LDA gives Ni3Cl5Br [Cm] a max. atomic spin moment ms of 1.353 μB.

GGA-PBEsol gives FeNiHfTiO₆ [No. 146] a max. atomic spin moment ms of 3.629 μB and a ΔH_mix relative to FeNiTi₂O₆ (R3) and FeNiHf₂O₆ (R3) of 1.195 meV atom⁻¹.

GGA-PBEsol gives a neutral Mg vacancy in magnesium germanium nitride [No. 156] (36-atom simulation cell) a max. atomic spin moment ms of 0.383 μB.

GGA-PBEsol gives TiVO₄ [No. 11] a max. atomic spin moment ms of 0.902 μB.

PBEsol+U predicts that HfTi2VO8 [Pm] has a max. atomic spin moment ms of 0.999 μB.

HSE predicts that rhombohedral chromium tribromide has a max. atomic spin moment ms of 3.111 μB. Experimentally, it has an ordered moment of 2.74 μB (rhombohedral layered, for Cr, 6 K, neutron powder diffraction).

r²SCAN gives an Al dopant on a Sn site (site 1 of 2) in SnGeSiN₄ [No. 6] (1 of 4 replaced) a max. atomic spin moment ms of 0.182 μB.

HSEsol predicts that a freestanding sheet of Fe₂AsI [No. 99] (thickness 1 layer) has a max. atomic spin moment ms of 3.178 μB.